Pt2Al (Pnma) was studied in vdW-DF2 (remark: doubtful: it includes the strain energy of another functional's geometry), where its enthalpy of formation equals -0.8 eV per atom. As measured, Pt2Al (Pmma) has a formation enthalpy of -264 kJ/mol, or -0.9121 eV/atom (quoted from the de Boer 1988 and Pretorius 1991 compilations).
Within MACE-MPA-0 (machine-learned potential), CoPtNi3 (I4mm) is found to have an enthalpy of formation of 0.0 eV per atom.
Within DFT-HSE06, Mg2O3Zn (Cmmm, no. 65) is found to have an enthalpy of formation of -2.3 eV per atom.
CoGaMnPt (F-43m, no. 216) was studied in MS1 (remark: doubtful: it includes the strain energy of another functional's geometry), where its enthalpy of formation equals -0.6 eV per atom.